Calculated properties

[r²SCANh] Cs2 Ga1 Lu1 O4 (P1, #1): calculated E_g (direct) = 4.06 eV, ρ_calc = 5.47 g/cm3
[HSEsol] Au1 In3 Li2 Pt2 Zr3 (I-4m2, #119): calculated E_g (direct) = 1.16 eV, calculated SOC-corrected band gap = 1.07 eV, ρ_calc = 10.15 g/cm3, decomposition energy ΔE_d (compound minus competing phases) = 11 meV atom⁻¹
[hybrid DFT (HSE06)] Ga2 Ge1 Te1 (Pmc2_1, #26): calculated E_g (direct) = 1.06 eV
[hybrid DFT (HSE06)] MgZnTi2O6 (R3): calculated E_g (direct) = 5.04 eV
[hybrid DFT (HSE06)] lead titanium oxide (P4_122, #91): calculated E_g (direct) = 3.16 eV, calculated SOC-corrected band gap = 3.09 eV, ρ_calc = 8.11 g/cm3, decomposition energy ΔE_d (compound minus competing phases) = 36 meV atom⁻¹ [expt.: PbTiO3 (P4mm): density 7.9 g/cm³ (single crystal)]
[hybrid DFT (HSE06)] Sc1 Se3 Sn1 (P-31m, #162): calculated E_g (direct) = 1.10 eV
[DFT (r2SCAN)] Cs4Pr2Se3S4 (P2) (remark: 4f levels left out): calculated E_g (direct) = 1.46 eV, calculated SOC-corrected band gap = 1.21 eV
[hybrid DFT (HSE06)] Cu2 Ge1 O3 (Amm2, #38): calculated E_g (direct) = 2.55 eV, ρ_calc = 4.59 g/cm3, decomposition energy ΔE_d (compound minus competing phases) = 164 meV atom⁻¹
[DFT (r2SCAN)] RaBa2PbTe4 (Cmmm): calculated E_g (direct) = 2.27 eV
[hybrid DFT (HSE06)] TlGaSi2O6 (P1): calculated E_g (direct) = 5.25 eV, calculated SOC-corrected band gap = 4.80 eV
[DFT (r2SCAN)] Sr3Mg2CdZn3Sb6 (P31m): calculated E_g (direct) = 0.49 eV
[hybrid DFT (HSE06)] Al1 O5 Sc1 Zn2 (P6_3/mmc, #194): calculated E_g (direct) = 4.60 eV
[hybrid DFT (HSE06)] Bi2 Cs5 P1 Sn1 (Pnma, #62): calculated E_g (direct) = 0.99 eV, calculated SOC-corrected band gap = 0.78 eV
[r²SCAN+U+rVV10] Br4 Cd1 Mn2 Pb2 Se3 (C2/m, #12): calculated E_g (direct) = 2.47 eV
[hybrid DFT (HSE06)] barium cerate (R-3, #148): calculated E_g (direct) = 4.23 eV [expt.: BaCeO3 (Pnma): optical gap 3.1 eV (powder, onset of absorption edge, air-annealed, optical transmission)]
[r²SCANh] La1 O6 Ta1 Ti1 (P312, #149): calculated E_g (direct) = 5.03 eV, calculated SOC-corrected band gap = 4.86 eV, ρ_calc = 6.36 g/cm3, decomposition energy ΔE_d (compound minus competing phases) = 19 meV atom⁻¹
[hybrid DFT (HSE06)] Ba1 O6 Rb1 W1 Y1 (P4/nmm, #129): calculated E_g (direct) = 3.92 eV
[r²SCANh] rhombohedral lanthanum aluminum oxide: calculated E_g (direct) = 5.26 eV, calculated SOC-corrected band gap = 5.21 eV, ρ_calc = 6.56 g/cm3, decomposition energy ΔE_d (compound minus competing phases) = -73 meV atom⁻¹ [expt.: band gap 5.6 eV (single crystal, optical measurement), density 6.51 g/cm³ (pseudocubic perovskite, single crystal, 298 K)]
[r²SCANh] Li2 Sn2 Te3 (R-3m, #166): calculated E_g (direct) = 1.19 eV, calculated SOC-corrected band gap = 0.96 eV, ρ_calc = 5.25 g/cm3, decomposition energy ΔE_d (compound minus competing phases) = 41 meV atom⁻¹
[hybrid DFT (HSE06)] 3R-copper indium oxide: calculated E_g (direct) = 2.68 eV
[hybrid DFT (HSE06)] Ga4O3(AsO4)2 (P1): calculated E_g (direct) = 4.02 eV
[r²SCAN+U] Bi1 Lu7 Mo4 O24 (P1, #1): calculated E_g (direct) = 2.16 eV
[DFT (r2SCAN)] Cs1 Pb1 Sb1 (P3m1, #156): calculated E_g (direct) = 0.75 eV
[hybrid DFT (HSE06)] K2Zn(CN)4 (Fd-3m): calculated E_g (direct) = 7.89 eV
[hybrid DFT (HSE06)] osarsite (OsAsS) (P2_1/c, #14): calculated E_g (direct) = 2.22 eV, calculated SOC-corrected band gap = 1.75 eV, ρ_calc = 10.20 g/cm3, decomposition energy ΔE_d (compound minus competing phases) = -31 meV atom⁻¹ [expt.: band gap 1.3 eV (powder, 300 K, optical), density 10.07 g/cm³ (arsenopyrite type, 298 K, X-ray density)]
[hybrid DFT (HSE06)] NaMgGeTe3 (P-31m): calculated E_g (direct) = 2.06 eV
[hybrid DFT (HSE06)] Pb5Bi4Ge2Te13 (P-1): calculated E_g (direct) = 1.00 eV
[hybrid DFT (HSE06)] Sr4Sb2Se (Pbam): calculated E_g (direct) = 1.01 eV
[hybrid DFT (HSE06)] magnesite (MgCO3) (R-3c): calculated E_g (direct) = 7.58 eV
[hybrid DFT (HSE06)] Cr1 Mo1 S2 Se2 (P-6m2, #187): calculated E_g (direct) = 0.78 eV
[hybrid DFT (HSE06)] zinc orthotellurate (R-3, #148): calculated E_g (direct) = 3.50 eV
[hybrid DFT (HSE06)] ordered Sn0.5Ge0.5Te (R3m, #160): calculated E_g (direct) = 0.92 eV